Our DFT code (PBEsol) run on MoS2: monolayer MoS2 with 1 H added and 3 Mo removed, structure 856c11 finished: energy relative to the starting structure = -2.25 eV
HSE06+D3 run on TaOF₂ (space group Cmmm) finished: computed E_gap = 1.13 eV
Our DFT code and PySCF (periodic CASCI) run on Cs2NaGaF6:Cr³⁺ at 7 GPa finished: ²E_g energy level = 1.930 eV, Franck–Condon excitation energy of the ⁴T_2 state = 1.927 eV, emission energy = 1.503 eV
r²SCAN+rVV10 run on RbKPtGe (space group P3m1), (11-20) surface finished: vacuum work function = 2.53 eV
DFT-r2SCAN run on CeCoC₂ (space group Amm2) finished: max. atomic moment = 0.58 μB, volume magnetization μ0M = 0.00 T, absolute value of the spin polarization at EF = 0.0 %, E(lowest non-FM order) − E(FM) = -10 meV per magnetic atom
r²SCAN, with faces that PET-OMat relaxed and DFT didn't run on gadolinium oxide bromide (space group P6̄m2), face: (0 0 1) finished: E_form (5 nm NP, MLFF-only slab relaxation) = -2.894 eV atom⁻¹
Our DFT code (r²SCAN) run on aluminum-doped 4H-SiC with a doping concentration of 10^18.95 cm⁻³, grown at 1900 °C and anion share 1 (remark: in holes, at the solubility limit) finished: base-10 logarithm of the doping limit per cm³ = 20.37
DFT-r2SCAN run on HfO2: the (−111) surface of monoclinic HfO2 with 4 H added and 1 O removed, structure ac1a73 finished: energy relative to the starting structure = -0.43 eV
DFT-r2SCAN run on Pd₂TiAl(101̄3) surface (space group P6₃/mmc) finished: surface energy = 1.77 J/m^2
DFT-r2SCAN run on LaThNi₄ (space group P4/nmm) finished: computed E_gap = 0.00 eV
DFT-r2SCAN run on lithium metaantimonate (space group Fddd) finished: E_f = -1.79 eV atom⁻¹
r²SCAN+rVV10 run on HfCl (space group R-3m) finished: volume = 21.6 Å^3/atom
VASP (PBEsol) run on WS₂ grown at 900 °C (anion share 0.1) with As at a doping level of 10^18 cm⁻³ (remark: an upper limit) finished: log10 of the compensating charge density in cm⁻³ = 12
r²SCAN+rVV10 run on thallic chloride (space group C2/m) finished: volume = 27.7 Å^3/atom
DFT-r2SCAN run on Ca5Sb3F (space group P63/mcm) finished: mass density = 3.87 g/cm³, cohesive energy (E_coh) = 3.84 eV atom⁻¹
DFT-r2SCAN run on Cs7GdO5 (space group P1) finished: volume = 28.8 Å^3/atom
DFT-PBE run on BaPd(110) surface (space group Pm3̄m) finished: vacuum work function = 2.44 eV
DFT-r2SCAN run on PaAl₄ (space group I4/mmm) finished: mass density = 5.91 g/cm³, ΔE vs. competing phases = 98 meV per atom, cohesive energy (E_coh) = 4.28 eV atom⁻¹, total DOS at the Fermi energy = 1.11 per eV per atom
Our DFT code (PBEsol) run on Si: silicon with 1 C and 2 Si added, structure fcaac3 finished: energy relative to the starting structure = -3.97 eV
Our DFT code (r²SCAN) run on Cu2O, doped with 10^18 cm⁻³ Na, grown at 450 °C with anion share 0.4 (remark: an upper limit) finished: log10 of the compensating charge density in cm⁻³ = 12
DFT-PBEsol run on Rh₃Te₈ (space group P2/m) finished: E_f = -0.33 eV atom⁻¹
DFT-r2SCAN run on NaGaAlF7 (space group Imma) finished: volume = 12.6 Å^3/atom
r²SCAN+rVV10 run on CsTlSnCl₆ (space group F4̄3m) finished: E_f = -1.59 eV atom⁻¹
DFT-PBE run on CsPt₂Ag₃(101̄0) surface (space group P6/mmm) (remark: perhaps lowered by a distortion) finished: surface energy = 0.41 J/m^2
r²SCAN+rVV10 run on YbAu₂ (space group Imma) finished: E_f = -0.80 eV atom⁻¹
VASP (PBEsol) run on Mo Σ5(310) with two B finished: grain-boundary energy γGB = -2.37 J/m^2, embrittling potency of the solute = -1.03 eV per solute, GB excess volume = 0.485 Å
DFT-PBE run on (Ni, Si)-codoped Re (101̄1) twin grain boundary finished: grain-boundary energy γGB = -0.404 J/m^2, work of separation = 5.39 J/m^2, embrittling potency of the solute = 0.878 eV per solute, E_seg of the least bound solute = -0.609 eV
Our DFT code (r²SCAN) run on scandium-first Zr₃Si₅ on silicon doped at 3 × 10²⁰ per cm³ (1/3 gallium in atomic layer 1) finished: energy barrier for electrons = 0.336 eV, Fermi-level depth (in the slab's own bands) = 0.00 eV, base-10 logarithm of the contact resistivity to p-type material = -8.65 Ω cm²
VASP (PBE+U) run on Mo(100)|CaO|MnO|MnO at +0.6% strain finished: Φ = 2.62 eV, ΔE_ordering = 37.8 meV, film stress–thickness product = -5.04 N/m, work of separation = 1.71 J/m^2
DFT-r2SCAN run on YPtP (space group P6̄m2) finished: mass density = 9.17 g/cm³, ΔE vs. competing phases = -71 meV per atom, cohesive energy (E_coh) = 5.91 eV atom⁻¹, total DOS at the Fermi energy = 0.36 per eV per atom
DFT-r2SCAN run on CuAu I, NSP calculation finished: volume = 14.5 Å^3/atom [measured: CuAu (P4/mmm): volume 14.39 Å³/atom (diffraction)]
DFT-r2SCAN run on Pt₂O₃F₂ (space group I4₁), NSP calculation finished: volume = 14.8 Å^3/atom